Simulation summary

Compound	Space group	System	Functional	Remark	Result	lab value
Al1 Au1 Se2	Pmn2₁, no. 31	+2.4% [100] uniaxial strain	r2SCAN+D3(BJ)	-	reciprocal of the direction-averaged inverse hole effective mass 0.325 m_e	-
Hf1 O6 Si2	C2, no. 5	keeping the GeSi₂O₆ lattice	PBE	-	reciprocal of the direction-averaged inverse hole effective mass 2.010 m_e	-
Ba3ZrHf2O9	P4/mmm	-	r2SCAN	doubtful	reciprocal of the direction-averaged inverse hole effective mass 1.259 m_e	-
HgZn3S2Se2	Amm2	-	PBEsol	-	reciprocal of the direction-averaged inverse hole effective mass 0.184 m_e	-
Mg2Cd2CaZnO6	Cm	-	r2SCAN	doubtful	reciprocal of the direction-averaged inverse hole effective mass 2.539 m_e	-
ordered Ge₀.₅Si₂.₅N₄	Pm, no. 6	(001) biaxial strain, ε = -3%	GFN1-xTB (tight binding)	-	reciprocal of the direction-averaged inverse hole effective mass 2.005 m_e; strain-induced change in total energy 21.47 meV atom⁻¹; average in-plane normal stress (+ tensile, − compressive) -10.16 GPa	-
CaMg2Sb2	P-3m1	-	GLLB-SC	-	reciprocal of the direction-averaged inverse hole effective mass 0.264 m_e	-
Bi1 K1 O2	R3̄m, no. 166	-	r2SCAN	-	reciprocal of the direction-averaged inverse hole effective mass 2.373 m_e; G_VRH 40.70 GPa; Young's modulus E in the Hill approximation 103.7 GPa; elastic constant C11 150.0 GPa; elastic constant C12 52.72 GPa	-
ordered In₀.₅Ga₁.₅O₃	Cm, no. 8	-	LDA	doubtful	reciprocal of the direction-averaged inverse hole effective mass 0.813 m_e	-
wurtzite ZnS	P6₃mc, no. 186	-	LDA	-	reciprocal of the direction-averaged inverse hole effective mass 0.431 m_e	hole mass 1.4 m_e (along c, top)
4H-SiC	-	(0001) biaxial strain, ε = -2.4%	GFN1-xTB (tight binding)	-	reciprocal of the direction-averaged inverse hole effective mass 1.040 m_e; strain-induced change in total energy 20.80 meV atom⁻¹; average in-plane normal stress (+ tensile, − compressive) -12.75 GPa	unstrained SiC (4H, P63mc): hole mass 1 m_e (density-of-states)
Mg1 Se1 Te1 Zn1	Pmm2, no. 25	(001) biaxial strain, ε = +1%	WC	-	reciprocal of the direction-averaged inverse hole effective mass 0.318 m_e; strain-induced change in total energy 0.871 meV atom⁻¹; average in-plane normal stress (+ tensile, − compressive) 0.470 GPa	-
Hf1 Li2 O6 W1	P4/m, no. 83	-	PBEsol	doubtful	reciprocal of the direction-averaged inverse hole effective mass 0.539 m_e	-
F3 La2 N3 Sc2	Pm, no. 6	-	PBEsol	-	reciprocal of the direction-averaged inverse hole effective mass 1.432 m_e	-
Hg2ZnTe3	C2	+1% uniaxial strain along [100], other dimensions held	PBE	doubtful	reciprocal of the direction-averaged inverse hole effective mass 0.514 m_e	-
ordered ZrS₀.₅Se₁.₅	-	2D sheet	LDA	-	reciprocal of the direction-averaged inverse hole effective mass 0.159 m_e	-